DFT results

Q: What does r2SCAN give for the (0001) face of Cr3Pt2N2 (space group P-3m1)?
A: The specific surface energy is 1.24 J/m2.

Task: estimate the r2SCAN result for the (10-3) face of Be2Sn3Se3S3Br4 (space group P2/m).
Answer: specific surface energy 0.12 J/m2

Task: estimate the PBEsol result for the (100) face of Nb4Ge3 (space group I-43d).
Answer: specific surface energy 1.92 J/m2

Task: estimate the r2SCAN result for FeCo3Ga4 (space group Im-3m).
Answer: modulus of rigidity 88 GPa and E-modulus 219 GPa

Q: What does r2SCAN give for Au2Hf3Zr4N6 (space group R-3m)?
A: The bulk modulus B is 212 GPa.

Q: What does r2SCAN give for CsIrO3 (space group P63/mmc)?
A: The average volume per atom is 18.2 Å3/atom.

Q: What does HSE06 give for post-perovskite CaIrO3?
A: The calculated band gap is 0.72 eV.
Measurements on it find a band gap of 0.34 eV (post-perovskite, resistivity).

Q: What does PBEsol give for La47MgNi15N (space group Cm)?
A: The magnetization M is 0.00 μB per atom.

Q: What does r2SCAN give for Ag6Sn6WSb3Te16 (space group R-3m)?
A: The average volume per atom is 28.6 Å3/atom.

Task: estimate the r2SCAN result for Fe2Au (space group I4/mmm).
Answer: ΔE_f 0.09 eV/atom

Task: estimate the r²SCAN+rVV10 result for SrP3 (space group C2/m).
Answer: bulk modulus B 54 GPa

Q: What does r2SCAN give for the (001) face of NaNi2Si2 (space group I4/mmm) (nonmagnetic calculation)?
A: The work function is 2.36 eV.